Within HSE06, CdInGaSe2Te2 (C2) is found to have a calculated band gap of 1.77 eV.

KBrF2 (P63/mmc) was studied in LDA, where its calculated band gap equals 2.40 eV.

NiSiGe (F-43m) was studied in optB88-vdW, where its volume equals 15.0 Å³ per atom.

Within r2SCAN, ordered SrTe0.2Se0.8 (I4/mmm) (pressure: 1 GPa) is found to have a volume of 31.6 Å³ per atom.

Within PBEsol, the Au-Pb-Bi compound AuPbBi (P3m1) is found to have a bulk modulus of 38 GPa.

Within PET-MAD-S 1.6 (machine-learned potential), ordered Mg1.5Zn0.5YSi2 (Fmmm) is found to have a volume of 19.2 Å³ per atom.

KIn2ClBr2 (I4/mmm) was studied in GW (G₀W₀@r2SCAN), where its calculated band gap equals 2.91 eV.

L12 NbRu3 (Pm-3m) was studied in LDA (remark: without LO-TO splitting), where its highest zone-center phonon equals 214 cm⁻¹.

Within HSE06, SrMgRh2N2 (strontium magnesium rhodium nitride) (P4/mmm) is found to have a formation energy of -0.25 eV per atom.

Within PBEsol, delafossite PdCoO2 (R-3m) (-0.8% biaxial strain in the (10-10) plane) (remark: without LO-TO splitting) is found to have a highest zone-center phonon of 705 cm⁻¹. In the lab, unstrained PdCoO2 (delafossite, R-3m) shows a highest zone-centre phonon of 730 cm⁻¹ (single crystal).

ordered InGa0.5Al0.5O3 (P-6m2) was studied in PBE0-1/3, where its calculated smallest direct gap equals 5.362 eV.

Within r2SCAN+D3(BJ)-ATM, Mg2CdZnSe2S2 (Cm) (remark: doubtful) is found to have a hole mass (harmonic mean over directions) of 0.632 m_e.

Within PET-OMAD-S+D3(BJ) (machine-learned potential), bismuthinite (Bi2S3) is found to have a formation energy of -0.55 eV per atom. Experiment gives Bi2S3 (Pnma) a formation enthalpy of -143.1 kJ/mol, or -0.2966 eV/atom (bismuthinite).

SrPdP (strontium palladium phosphide) (I41md) (-0.5% [100] uniaxial strain) was studied in r2SCAN, where its density of states within about 0.2 eV of the Fermi level equals 0.419 states/eV per atom, its energy relative to the unstrained cell equals 0.170 meV/atom and its uniaxial stress, positive in tension equals -0.466 GPa.

Ti3Pt3PbSi2 (Imm2) was studied in r2SCAN, where its lowest optical phonon at the zone centre (negative if imaginary) equals 91.23 cm⁻¹, its mean lattice thermal conductivity at 300 K equals 12.40 W/(m K) and its mean lattice thermal conductivity at 300 K with a single isotope of each element equals 12.55 W/(m K).

Within PBEsol, karelianite (V2O3) ((10-10)-plane biaxial strain: -3%) is found to have a magnetic moment of 0.42 μB per atom.

Within BLYP, BaAuSi (barium gold silicide) (P63/mmc) (remark: without LO-TO splitting) is found to have a highest zone-center phonon of 213 cm⁻¹.

In2Ga2SbAs3 (C2) was studied in PET-MAD-S 1.6 (machine-learned potential), where its volume equals 27.0 Å³ per atom.

the La-Ag-Al compound La2Ag2Al (Immm) (at the lattice parameters of Ca2Ag2Al) was studied in HSE06, where its density of states within about 0.2 eV of the Fermi level equals 0.817 states/eV per atom.

Within HSE06, the Mg-Ta-Au compound MgTaAu2 (P4/mmm) (at the lattice parameters of MgTaIr2) is found to have a density of states within about 0.2 eV of the Fermi level of 0.467 states/eV per atom and a mean Fermi velocity of 7.468 10⁵ m/s.

Within SCAN, NaAg3SiSe4 (P-43m) is found to have a volume of 29.4 Å³ per atom.

Within vdW-DF2, Cu3Au-type Pd3Sn (+3.6% biaxial (001) strain at constant perpendicular cell length) (remark: without LO-TO splitting) is found to have a highest zone-center phonon of 131 cm⁻¹.

Within MACE-MPA-0 (machine-learned potential), the K-Sr-Mg-Bi compound K2SrMgBi2 (P-4m2) is found to have a shear modulus (Hill average) of 9.09 GPa, a Young's modulus (Hill average) of 23.43 GPa, an elastic constant C11 of 32.72 GPa, an elastic constant C12 of 9.35 GPa, an elastic constant C13 of 13.31 GPa and an elastic constant C33 of 29.36 GPa.

the V-Ru-Cu compound V2Ru3Cu (P4/mmm) was studied in AM05, where its formation energy equals -0.14 eV per atom.